c-Zr3N4 (I-43d), Pb substituting for Zr, 1 in 12
functional: PBEsol
energy of substitution: 7.7 eV

Cl₆HoNa₃ (P2₁/c)
functional: PBEsol
cell volume per atom: 25 A^3/atom
lab value: volume 25.39 Å³/atom (293 K, diffraction)

Ag₂LaLiP₂, (101̄0) thin film, roughly 15 angstroms thick, using the ordered phase's crystallographic axes
functional: AM05
electron affinity χ: 4.3 eV

Be₂Mg₄SSe₂Te₃ (Cm)
functional: HSE06
effective mass of electrons: 0.26 m_e

C₂F₆MgO₆S₂ (R3̄), isolated sheet, number of layers: 2
functional: HSE06+D3
ionization potential (IP): 9.4 eV

AlGa₂Y₆ (P6̄2m)
functional: MACE-MPA-0 (machine-learned potential)
E_form: -0.4 eV atom⁻¹

double perovskite Sr2AlTaO6 (Fm-3m), Bi substituting for Ta, 1 in 4
functional: mBEEF
remark: doubtful: it includes the strain energy of another functional's geometry
energy of substitution: 8.7 eV

In₅Pd₁₁ (P2/m)
functional: HSE06
density of states within about 0.4 eV of the Fermi energy: 0.224 states/eV per atom

AlC₂Mo₂Ti (P6₃/mmc)
functional: PET-OMat-S (machine-learned potential)
E_form: -0.5 eV atom⁻¹

MoNbS₂Se₂ (Pm), neutral S vacancy (site 1 of 4), 24-atom supercell, referenced to the pure elements
functional: HSE06
remark: doubtful: it includes the strain energy of another functional's geometry
E_form: 3.6 eV

Co₄Ir₃ (010) surface (P1̄), film 10.4 angstroms in thickness
functional: PBEsol
net magnetization: 0.8 μ_B/atom

CrAlSe3 (P21/m), sheet, 1 layer
functional: r2SCAN+rVV10
E_form: -0.8 eV atom⁻¹